First-principles data

We ran GFN1-xTB (tight binding) on Pb6CdSTe6 (space group R3m, no. 160) (biaxially strained by +1% in the (0001) plane) and found that its V/N is 29 Å^3/atom.

When Ni8CuRhAl10 (space group I4/mmm, no. 139) is calculated with DFT-PBEsol, the V/N is 12 Å^3/atom.

When Y2Pt (space group Pnma, no. 62) is calculated with PET-MAD-S 1.6 (machine-learned potential), the V/N is 25 Å^3/atom.

When Fe2TeSeS2 (space group Pm) (at 4 GPa) is calculated with DFT-PBEsol, the V/N is 15 Å^3/atom.

When CoIn2 (space group Fddd) (at 7.5 GPa) is calculated with PET-OMAD-S (machine-learned potential), the V/N is 17 Å^3/atom. In the lab, CoIn2 (Fddd) at ambient pressure shows a volume of 18.46 Å³/atom (diffraction).

We ran PET-OMat-S (machine-learned potential) on MgHg2ZnS4 (space group R3m) and found that its V/N is 24 Å^3/atom.

When WCl3Br (space group C2/m, no. 12) (P = 1.5 GPa) is calculated with MACE-MPA-0+D3(BJ) (machine-learned potential), the V/N is 22 Å^3/atom.

We ran PET-OMat-S (machine-learned potential) on BaSn2O5 (space group C2/m) and found that its V/N is 16 Å^3/atom.